First-principles data

| formula | space group | case | theory | remark | result | lab value |
|---|---|---|---|---|---|---|
| Mo6RhAl | Pm-3, no. 200 | - | DFT-r2SCAN | - | electron-phonon coupling strength λ 0.864; electronic MFP λ_e (T = 300 K) 1.803 nm | - |
| NaBaHgSb | F-43m, no. 216 | - | DFT-PBEsol | doubtful | ε(0) 36 | - |
| SnGe3Si6 | Imm2, no. 44 | - | DFT-HSE06 | - | average electron effective mass 0.27 m_0 | - |
| BaCaBiTaO6 | Cm | on the lattice of BaSrBiTaO6 | evGW0@PBEsol | - | calculated smallest valence-to-conduction band gap at the same k-point 4.159 eV | - |
| RuPt | Pm-3m, no. 221 | - | DFT-r2SCAN | - | electronic density of states near the Fermi level (within about 0.2 eV) 1.338 states/eV per atom; mean Fermi velocity ⟨v_F⟩ 4.275 10⁵ m/s | - |
| LiNbRhGa | F-43m | - | DFT-r2SCAN | - | harmonic mean of the directional hole effective masses 0.270 m_0 | - |
| HfTa2WO10 | P4mm | - | CHGNet 0.3.0 (machine-learned potential) | - | lowest q = 0 optical phonon frequency ν_opt (minus sign if imaginary) 30.04 1/cm | - |
| Au3VTe4 | P-43m | - | DFT-PBEsol | - | C44 14.15 GPa; Poisson's ratio (Hill) 0.286; polycrystalline P-wave velocity 2.423 km s⁻¹; polycrystalline transverse sound velocity 1.327 km s⁻¹; Debye temperature from elastic wave velocities 143.1 K | - |
| PbAs2S4 | R-3m, no. 166 | - | rVV10 | - | lowest q = 0 optical phonon frequency ν_opt (minus sign if imaginary) -52.22 1/cm | - |
| K3NaMoWO8 | P3m1, no. 156 | +0.5% axial strain in the [11-20] direction | MACE-MPA-0 (machine-learned potential) | doubtful: the cells may differ in a second way, such as a distortion that only some of them made, so their differences needn't come from the stated change; without LO-TO splitting | highest optical phonon frequency at Γ 880 1/cm | - |
| LiCdPTe4 | I-4, no. 82 | - | DFT-PBEsol | - | Debye temperature from elastic wave velocities 116.0 K | - |
| MgYPd2 | P4/mmm, no. 123 | - | DFT (LDA) | - | E_f -0.8 eV per atom | - |
| La2AlGa | Amm2 | - | DFT-r2SCAN | - | density 5.388 g/cm3; average nearest-neighbour interatomic distance 2.950 Å; lattice parameter a 4.284 Å; cell parameter along the b axis 4.644 Å; cell length c 11.60 Å; mean Ga-site bond distance (CN = 2) 2.624 Å | - |
| Sr2GaAl7 | P-4m2, no. 115 | - | DFT (LDA) | - | electronic density of states near the Fermi level (within about 0.2 eV) 0.234 states/eV per atom | - |
| Na5Ga2 | R-3m, no. 166 | - | BEEF-vdW | - | atomic volume 27 Å³ per atom | - |
| Mg3BeS4 | R-3m, no. 166 | - | WC | - | average electron effective mass 0.38 m_0 | - |
| SrBa3S4 | R-3m, no. 166 | - | DD-RSH-CAM | - | calculated band gap E_g 3.9 eV | - |
| LaGdCo6B4 | P6/mmm, no. 191 | - | MACE-MPA-0 (machine-learned potential) | - | C44 107.9 GPa; highest Γ-point phonon frequency of the simulation cell 674.8 1/cm; GdCo3B2–LaCo3B2 mixing energy (P6/mmm endmembers as reference) 4.763 meV per atom; Poisson's ratio (Hill) 0.285; polycrystalline P-wave velocity 6.226 km s⁻¹; polycrystalline transverse sound velocity 3.415 km s⁻¹ | - |
| CdIn2SiN4 | I-42m, no. 121 | at p = 10 GPa | DFT-r2SCAN | without LO-TO splitting | highest optical phonon frequency at Γ 842 1/cm | - |
| SiGe | Amm2, no. 38 | - | PET-OMat-S (machine-learned potential) | without LO-TO splitting | highest optical phonon frequency at Γ 459 1/cm | Si0.5Ge0.5 (diamond-type random alloy, Fd-3m): highest zone-centre phonon 490 cm⁻¹ (film, 300 K, Raman scattering) |
| K2TaNb5O16 | P1, no. 1 | - | DFT-r2SCAN | without LO-TO splitting | highest optical phonon frequency at Γ 903 1/cm | - |
| NaBaSeF | P4/nmm, no. 129 | - | DD-PBE0 | - | calculated smallest valence-to-conduction band gap at the same k-point 4.574 eV | - |
| Zr3Au | P4/mmm, no. 123 | - | DFT-PBEsol | - | atomic volume 21 Å³ per atom | Zr3Au (Pm-3n): volume 20.64 Å³/atom (diffraction) |
| FrCs3I4 | Cmmm, no. 65 | - | HSEsol | - | calculated smallest valence-to-conduction band gap at the same k-point 4.769 eV; Voigt–Reuss–Hill shear modulus 4.48 GPa; aggregate Young's modulus Y (VRH) 11.71 GPa; Poisson's ratio (Hill) 0.307; polycrystalline P-wave velocity 1.975 km s⁻¹; polycrystalline transverse sound velocity 1.043 km s⁻¹ | - |